{"compound": "AgLiCdO2", "space_group": "P3m1", "system": "lattice fixed to that of NaLiCdO2", "method": "WC", "density of states N(E) averaged over approximately EF ± 0.2 eV [states/eV per atom]": 0.433}
{"compound": "RuCo3Al4", "space_group": "P4/mmm", "method": "hybrid DFT (HSE06)", "density of states N(E) averaged over approximately EF ± 0.2 eV [states/eV per atom]": 0.190}
{"compound": "CaIrCu", "space_group": "Imma", "method": "PBEsol+SOC", "density of states N(E) averaged over approximately EF ± 0.2 eV [states/eV per atom]": 0.703}
{"compound": "Ag2ZnSn", "space_group": "Cmmm", "method": "revTPSS", "density of states N(E) averaged over approximately EF ± 0.2 eV [states/eV per atom]": 0.315}
{"compound": "Au", "system": "uniaxial strain ∥ [001]: +3%, transverse dimensions constant", "measured": "unstrained Au (Fm-3m): plasma energy 9 eV (Drude, interband term separate), plasma energy 9 eV, plasma energy 9.03 eV (Drude fit by eye to infrared optical constants)", "method": "WC", "density of states N(E) averaged over approximately EF ± 0.2 eV [states/eV per atom]": 0.294, "⟨vF⟩ [10⁵ m/s]": 13.13, "unscreened plasma energy averaged over polarisation directions [eV]": 8.739, "in-plane Drude plasma frequency [eV]": 8.741, "intraband plasma frequency ωp (E ∥ c) [eV]": 8.736, "direction-averaged ρλ [10⁻¹⁶ Ω m²]": 8.558}
{"compound": "Y6AlSn", "space_group": "P4/mmm", "method": "optB88-vdW", "density of states N(E) averaged over approximately EF ± 0.2 eV [states/eV per atom]": 1.264}
{"compound": "Y2IrNi3", "space_group": "R-3m", "method": "vdW-DF-C09", "density of states N(E) averaged over approximately EF ± 0.2 eV [states/eV per atom]": 0.904}
{"compound": "V2AlC", "space_group": "R3m", "method": "BEEF-vdW", "density of states N(E) averaged over approximately EF ± 0.2 eV [states/eV per atom]": 0.562, "⟨vF⟩ [10⁵ m/s]": 3.073, "unscreened plasma energy averaged over polarisation directions [eV]": 3.953, "in-plane Drude plasma frequency [eV]": 4.608, "intraband plasma frequency ωp (E ∥ c) [eV]": 2.098, "direction-averaged ρλ [10⁻¹⁶ Ω m²]": 11.66}
{"compound": "Co3Al2Ge2", "space_group": "Immm", "system": "+0.5% (100) biaxial strain", "method": "DFT-PBEsol", "density of states N(E) averaged over approximately EF ± 0.2 eV [states/eV per atom]": 0.465, "energy relative to the unstrained structure [meV/atom]": 0.513, "direction-averaged in-plane stress σip (positive for tension) [GPa]": 1.429}
{"compound": "ordered ZrI0.5Cl0.5Br2", "space_group": "Pm", "method": "DFT (LDA)", "density of states N(E) averaged over approximately EF ± 0.2 eV [states/eV per atom]": 0.473}
{"compound": "MgHfZrAg", "space_group": "P4mm", "method": "r2SCAN+SOC", "density of states N(E) averaged over approximately EF ± 0.2 eV [states/eV per atom]": 0.399, "⟨vF⟩ [10⁵ m/s]": 4.893}
{"compound": "Hg2Ge2Bi3As", "space_group": "C2", "method": "DFT-PBEsol", "density of states N(E) averaged over approximately EF ± 0.2 eV [states/eV per atom]": 0.163}
{"compound": "TiNbV4", "space_group": "F-43m", "method": "DFT-PBEsol", "density of states N(E) averaged over approximately EF ± 0.2 eV [states/eV per atom]": 1.800, "Hill-averaged shear modulus GH [GPa]": 20.11, "polycrystalline Young's modulus (Hill) [GPa]": 58.17, "single-crystal elastic constant C11 [GPa]": 205.0, "single-crystal elastic constant C12 [GPa]": 166.5, "single-crystal elastic constant C44 [GPa]": 20.71}
{"compound": "LaZrPd2Ge2", "space_group": "P-3m1", "system": "lattice fixed to that of LaZrNi2Ge2", "method": "DFT (r2SCAN)", "density of states N(E) averaged over approximately EF ± 0.2 eV [states/eV per atom]": 0.412}
{"compound": "Sr2Fe3O5", "space_group": "Cmmm", "method": "PBEsol+SOC", "density of states N(E) averaged over approximately EF ± 0.2 eV [states/eV per atom]": 0.588, "maximum local spin moment [Bohr magnetons]": 3.062, "maximum absolute m_orb over all atomic sites [Bohr magnetons]": 0.037}
{"compound": "ordered In0.8Ga0.2As0.2Sb0.8", "space_group": "R3m", "system": "under 1.5 GPa pressure", "method": "BLYP", "density of states N(E) averaged over approximately EF ± 0.2 eV [states/eV per atom]": 0.048}
{"compound": "ordered Al0.5Ga0.5NbSb", "space_group": "P-4m2", "method": "MS2", "density of states N(E) averaged over approximately EF ± 0.2 eV [states/eV per atom]": 0.498}
{"compound": "Ca4TeSI2", "space_group": "P2/m", "method": "hybrid DFT (HSE06)", "density of states N(E) averaged over approximately EF ± 0.2 eV [states/eV per atom]": 0.393}
{"compound": "Y3PtNi2", "space_group": "P4/mmm", "method": "optPBE-vdW", "density of states N(E) averaged over approximately EF ± 0.2 eV [states/eV per atom]": 0.662}
{"compound": "TiNb2N3", "space_group": "Cm", "method": "hybrid DFT (HSE06)", "density of states N(E) averaged over approximately EF ± 0.2 eV [states/eV per atom]": 0.447}
{"compound": "ordered Ta0.5Nb0.5SiC2", "space_group": "P3m1", "system": "-4.5% (10-10) biaxial strain", "method": "DFT (r2SCAN)", "remark": "doubtful", "density of states N(E) averaged over approximately EF ± 0.2 eV [states/eV per atom]": 0.299}
{"compound": "Ti3Au", "space_group": "P4/mmm", "system": "+2% biaxial strain in the (001) plane, other dimensions held", "method": "DFT (r2SCAN)", "density of states N(E) averaged over approximately EF ± 0.2 eV [states/eV per atom]": 1.009, "⟨vF⟩ [10⁵ m/s]": 2.082, "energy relative to the unstrained structure [meV/atom]": 11.58, "direction-averaged in-plane stress σip (positive for tension) [GPa]": 5.190}
{"compound": "VNi5", "space_group": "C2/m", "system": "+1% uniaxial strain along [001]", "method": "OFR2", "density of states N(E) averaged over approximately EF ± 0.2 eV [states/eV per atom]": 1.038}
{"compound": "CGe2Si5", "space_group": "P3m1", "system": "+2.25% shear deformation between [11-20] and [1-100]", "method": "WC", "density of states N(E) averaged over approximately EF ± 0.2 eV [states/eV per atom]": 0.088}
{"compound": "Hf2Co", "space_group": "P-3m1", "system": "lattice fixed to that of Hf2Ru", "method": "DFT (r2SCAN)", "density of states N(E) averaged over approximately EF ± 0.2 eV [states/eV per atom]": 1.442}
{"compound": "ZrCuSn", "space_group": "P6_3mc", "system": "+1% (0001) biaxial strain", "method": "SCAN", "density of states N(E) averaged over approximately EF ± 0.2 eV [states/eV per atom]": 0.312}
{"compound": "YNiBi", "space_group": "P6_3/mmc", "method": "mBEEF", "remark": "doubtful: the k-mesh, or the interpolation on it, may be too coarse", "density of states N(E) averaged over approximately EF ± 0.2 eV [states/eV per atom]": 0.368}
{"compound": "Ti3HfC2N2", "space_group": "Cmmm", "method": "optB88-vdW", "density of states N(E) averaged over approximately EF ± 0.2 eV [states/eV per atom]": 0.333}
{"compound": "ReNiPdSe6", "space_group": "P312", "system": "on the lattice of MnNiPdSe6", "method": "DFT (r2SCAN)", "density of states N(E) averaged over approximately EF ± 0.2 eV [states/eV per atom]": 0.783}
{"compound": "Ca2ScO3", "space_group": "Immm", "method": "MS1", "density of states N(E) averaged over approximately EF ± 0.2 eV [states/eV per atom]": 0.283}
{"compound": "TiSnPtSe6", "space_group": "P3m1", "system": "+2.4% (0001) biaxial strain", "method": "r2SCAN+D3(BJ)", "density of states N(E) averaged over approximately EF ± 0.2 eV [states/eV per atom]": 0.203, "energy relative to the unstrained structure [meV/atom]": 11.99, "direction-averaged in-plane stress σip (positive for tension) [GPa]": 3.340}
{"compound": "HfTaNbC3", "space_group": "Imm2", "system": "-0.5% uniaxial strain along [100]", "method": "BEEF-vdW", "density of states N(E) averaged over approximately EF ± 0.2 eV [states/eV per atom]": 0.300}